DFT results

monoclinic Sn2ZrHfO8 in C2, #5 | optB86b-vdW | CBM effective mass 0.45 m_0
rhombohedral AlIn3ScN5 in R3m, #160, +3% uniaxial strain along [1-100], other dimensions held | DFT-HSE06 | minimum optical phonon frequency ω_min at the Γ point (imaginary modes negative) 59.54 cm-1
tetragonal PtSeO4 in I-4, #82 | DFT-PBEsol (remark: doubtful) | static dielectric constant 9.0
orthorhombic SnZrO4 in P2_12_12_1, #19 | MACE-MPA-0 (machine-learned potential) | ΔE_mix vs. Pbca ZrO2 and Pbca SnO2 32.49 meV atom⁻¹
Cu3WAs2 in P-4m2, on the lattice of CrCu3As2 | DFT-HSE06 (remark: without LO-TO splitting) | top zone-centre optical mode 245 cm-1
monoclinic I3BrCl4 in Pm, #6 | rVV10 | mean shortest distance from I to any other atom 2.513 angstrom | mean shortest distance from Br to any other atom 2.328 angstrom
monoclinic V4NiZn5O16 in C2/m, #12 | DFT-r2SCAN | theoretical band gap 2.47 eV
trigonal WMoHfO8 in P3m1, #156 | SevenNet-l3i5+D3(BJ) (machine-learned potential) | volume per atom 16.4 A^3/atom
tetragonal AlGaZnS4 in I-4, #82 | r2SCAN+D3(BJ) | theoretical band gap 3.57 eV
trigonal Rh2Ru7 in P-31m, #162 | MS0 | density of electronic states g(E) within roughly 0.2 eV on either side of the Fermi level 0.935 states/eV per atom
Hg4SSeTe2 in P3m1 | Stillinger-Weber (force field) | bulk modulus B0 49 GPa
orthorhombic InB4N5 in Imm2, #44, at 4.5 GPa | DFT-PBEsol | minimum optical phonon frequency ω_min at the Γ point (imaginary modes negative) 158.9 cm-1 | direction-averaged lattice contribution to the thermal conductivity at 300 K 84.55 W/(m K) | lattice thermal conductivity (κxx + κyy + κzz)/3 at 300 K with one isotope per element 91.06 W/(m K)
hexagonal SnCrO2 in P6_3/mmc, #194 | PET-OMat-S (machine-learned potential) | bulk modulus B0 131 GPa
gallium phosphide | AM05 | volume per atom 20.1 A^3/atom; vs measured: volume = 20.24 Å³/atom (diffraction)
tetragonal barium cuprate in P4/mmm, #123 | DFT-PBEsol | volume per atom 14.7 A^3/atom
tetragonal cobalt disilicide in I4/mcm, #140 | vdW-DF3-opt1 | density of electronic states g(E) within roughly 0.4 eV on either side of the Fermi level 0.361 states/eV per atom
LaCu2Zn3 in P6/mmm | DFT-r2SCAN | c-axis resistivity–mean free path product 11.12 10⁻¹⁶ Ω m²
tetragonal ordered Ba0.25Ca0.75Te in P4/mmm, #123 | DFT-r2SCAN | CBM effective mass 0.38 m_0
trigonal Ti2SSe2Te in P3m1, #156, on the lattice of Hf2SSe2Te | r2SCAN+D3(BJ) (remark: without LO-TO splitting) | top zone-centre optical mode 293 cm-1
tetragonal AgKO in P4/nmm, #129 | DFT-HSE06 (remark: without LO-TO splitting) | top zone-centre optical mode 333 cm-1
tetragonal Ag3LiI4 in I-42m, #121, +1% biaxial strain in the (001) plane | DFT-PBEsol | minimum optical phonon frequency ω_min at the Γ point (imaginary modes negative) 27.75 cm-1 | one-third of the trace of the high-frequency dielectric tensor 4.782 | directionally averaged long-wavelength refractive index 2.187 | birefringence Δn (ne − no) -0.018
trigonal Al3NPSb in P3m1, #156, on the lattice of Ga3NPSb | DFT (LDA) (remark: doubtful) | density of electronic states g(E) within roughly 0.2 eV on either side of the Fermi level 0.220 states/eV per atom
CuNi3Al4 in Cmmm | PBEsol+DMFT | maximum dynamically screened moment of a d shell in the paramagnetic state 0.031 μ_B | highest instantaneous on-site magnetic moment of the d electrons 0.925 μ_B | quasiparticle mass renormalisation 1.115
orthorhombic copper germanium sulfide in Imm2, #44, -1.2% uniaxial strain along [001] | DFT-PBEsol | minimum optical phonon frequency ω_min at the Γ point (imaginary modes negative) 67.23 cm-1
TiWIr6 in P4/mmm | DFT-PBEsol | bulk modulus B0 355 GPa
orthorhombic Ti4MgCaO8 in Amm2, #38 | DFT-HSE06 (remark: doubtful: the cells may be in different spin or electronic states, so their differences needn't come from the stated change) | ΔE_mix vs. Cmcm CaTi2O4 and Cmcm MgTi2O4 0.982 meV atom⁻¹
HfGeO4 in I41/amd | r2SCAN+D3(BJ)-ATM | one-third of the trace of the high-frequency dielectric tensor 3.992 | directionally averaged long-wavelength refractive index 1.998 | birefringence Δn (ne − no) 0.103
monoclinic Zn2CdRb2O4 in C2/m, #12 | mTASK (remark: doubtful) | hole effective mass (harmonic mean over directions) 1.857 m_0
TaRu2Sb in P4/mmm | PET-MAD-S 1.6 (machine-learned potential) | single-crystal elastic constant C44 32.38 GPa | νH 0.373 | polycrystalline longitudinal sound velocity 4.644 km s⁻¹ | transverse sound velocity vt of the polycrystalline aggregate 2.092 km s⁻¹ | ΘD (elastic) 278.4 K
α-tungsten hexachloride, at 8 GPa | r2SCAN+D3(BJ) | volume per atom 20.0 A^3/atom; vs measured: WCl6 (R-3) at ambient pressure: volume = 25.50 Å³/atom (diffraction)
ilmenite-type NiMnO3 in R-3, #148, -3% biaxial strain in the (0001) plane | PET-OMat-S (machine-learned potential) | minimum optical phonon frequency ω_min at the Γ point (imaginary modes negative) 190.1 cm-1
monoclinic Ga2Cs2As2O in C2/m, #12 | SevenNet-l3i5 (machine-learned potential) | volume per atom 28.3 A^3/atom